Calculated properties

Formula; Method; ΔH_f [eV per atom]; expt.
C15 Ir2Nd; rVV10; -0.71; formation enthalpy = -203 kJ/mol (give or take 0.016, by direct synthesis calorimetry)